DFT results

Calculations on monoclinic FeAsO4 [P21/c] with r2SCAN yield a cell volume per atom of 13 Å^3/atom. In experiments on it, the volume is 12.36 Å³/atom (diffraction).

With r²SCAN+U, we obtain for CaCoO₈P₂Sr [P1̄] a cell volume per atom of 13 Å^3/atom.

Calculations on Al₉InMg₅Te₂₀ [P1] with r²SCAN+rVV10 yield a cell volume per atom of 32 Å^3/atom.

With r2SCAN, we obtain for Ba₅Nb₅O₁₄ [P2/m] a cell volume per atom of 14 Å^3/atom.

Calculations on CrWO4 [P21/c] with r²SCAN+U yield a cell volume per atom of 11 Å^3/atom.

Calculations on K₂O₈PtTiY₂ [P2₁] with PBEsol yield a cell volume per atom of 14 Å^3/atom.

With HSE06+D3, we obtain for AsSbSe₃ [Pnma] a cell volume per atom of 24 Å^3/atom.

Calculations on AsCs₈O₃₅TaTi₁₂Zr₃ [P1] with r2SCAN yield a cell volume per atom of 18 Å^3/atom.

Calculations on AsC₃Zr₄ [P6₃/mmc] with r2SCAN yield a cell volume per atom of 15 Å^3/atom.

With HSE06, we obtain for spinel cadmium aluminum oxide a cell volume per atom of 10 Å^3/atom.

Calculations on Cs₂Ge₃LiSb [P2₁3] with r2SCAN yield a cell volume per atom of 34 Å^3/atom.

Calculations on lutetium orthoaluminate [Ia3̄] with r2SCAN yield a cell volume per atom of 11 Å^3/atom.